Calculated properties

At the PBEsol level, SrRuO3 (space group I4/mcm) (+0.75% biaxial strain in the (001) plane) shows a volume of 12.0 Å3/atom. Experiment gives unstrained SrRuO3 (Pnma) a volume of 12.08 Å³/atom (diffraction).
At the SevenNet-0 (machine-learned potential) level, Ta6O13 (space group C2/m) (remark: without LO-TO splitting) shows a top zone-centre optical mode of 776 1/cm.
At the PBE+D3(BJ) level, BiI₃ (space group #147) (biaxially strained by +1.2% in the (0001) plane) shows a strain energy per atom of 0.967 meV/atom and a mean biaxial stress (tension positive) of 0.284 GPa.
According to revTPSS, LiBiO₃ (space group #167) (under 2.5 GPa pressure) has a CBM effective mass of 0.49 m₀.
According to PBEsol, NbZrSi₂O₈ (space group #119) (uniaxial [001] strain of +2.4%) has a DOS within ~0.4 eV of E_F of 0.267 states/eV per atom, a strain energy per atom of 7.248 meV/atom and a uniaxial stress σ (positive in tension) of 8.938 GPa.
At the LDA level, Hf3CN2 (space group P-3m1) (+1% uniaxial strain along [0001]) shows a DOS within ~0.2 eV of E_F of 0.265 states/eV per atom, a strain energy per atom of 1.291 meV/atom and a uniaxial stress σ (positive in tension) of 3.843 GPa.
At the PBE+D3(BJ) level, a free-standing 2D crystal of Bi₂STe₂ (remark: doubtful) shows an ionization potential (IP) of 6.08 eV.
At the PBEsol level, ZrTi₃Si₄ (space group #26) (Pmc21 site ordering, fraction of unlike pairs = 30%) shows an enthalpy of formation of -0.87 eV atom⁻¹.